formula; space group; expt.; theory; result
monoclinic C10H8I2N2O2Pb; No. 15; -; r²SCAN+rVV10; E(VB) − E(VB−1) 0.00 eV
rhombohedral LuGaSe2; No. 166; -; r²SCAN+rVV10; E(VB) − E(VB−1) 1.77 eV
tetragonal LaCu2Al4Si; No. 129; -; r²SCAN; "CIELAB lightness 77; redness (a*) -1; CIELAB b* -1; C*ab 2"
tetragonal Sr3CaSe4; No. 123; -; r²SCAN+rVV10 shifted to the HSE06 gap; "long-wavelength index of refraction 2.19; high-frequency dielectric constant 4.81; real part of the complex refractive index at 589 nm 2.30; Δn (long-wavelength limit) 0.002; birefringence at a wavelength of 589 nm 0.002; Abbe number (νd) 15"
trigonal Ba2Co2AlF11; No. 145; -; HSE06; calculated minimum direct band gap 4.98 eV
orthorhombic La3BC2Br2; No. 62; volume = 22.01 Å³/atom (diffraction); r²SCAN; mean atomic volume 22.3 A^3/atom
BaGeRuO5; C2/c; -; r²SCAN; "electron DOS mass mde 1.6 mₑ; NC (300 K) 5.3e+19 per cm³; energy offset of the next same-spin conduction band 0.00 eV; hole effective mass mh* 3.6 mₑ; hole DOS mass mdh 4.3 mₑ; effective density of states at the valence band edge at 300 K 2.2e+20 per cm³"
trigonal YbMg2Bi2; No. 164; volume = 29.57 Å³/atom (173 K, diffraction); r²SCAN+rVV10; mean atomic volume 29.2 A^3/atom
rhombohedral Ba3SeO6; No. 148; -; r²SCAN; incompressibility 106 GPa
rhombohedral BaSr2Al9; No. 166; -; r²SCAN; "Ba-5d N(EF) per eV per Ba atom 0.50; Sr-4d N(EF) per eV per Sr atom 0.41; Al-3p N(EF) per eV per Al atom 0.34"
tetragonal Sc3MnCu2; No. 123; -; r²SCAN; "elastic constant C11 135 GPa; elastic constant C12 53.9 GPa; elastic constant C13 56.1 GPa; elastic constant C33 122 GPa; elastic constant C44 55.3 GPa; elastic constant C66 51.1 GPa"
cubic La21Fe8Sn7C12; No. 225; -; r²SCAN; absolute local spin moment on Fe including SOC 1.79 μ_B
monoclinic SnN2S2; No. 12; -; r²SCAN+rVV10; elastic constant C46 -1.7 GPa
tetragonal LaY2Sn; No. 123; -; r²SCAN; average interband ε₂ between 800 and 2500 nm 37
tetragonal (NH4)2CuCl4·2H2O; No. 136; refractive index = 1.671 (at 589 nm, in the basal plane), refractive index = 1.641 (at 589 nm, along c); r²SCAN+rVV10 shifted to the HSE06 gap; "n⊥c (λ = 589 nm) 1.71; refractive index along the c axis at 589 nm 1.70"
K2CdGe2O6; C2221; -; r²SCAN shifted to the HSE06 gap; "direct absorption onset at α = 1 μm⁻¹ 4.30 eV; calculated energy difference ΔE (absorption onset minus band gap) 0.09 eV; direct absorption onset at α = 10 μm⁻¹ 5.30 eV; optical absorption coefficient for vertical transitions at a wavelength of 589 nm 0.00 per μm; limiting efficiency of a 0.5-micrometre-thick solar cell based on the direct absorption spectrum 0.0 %"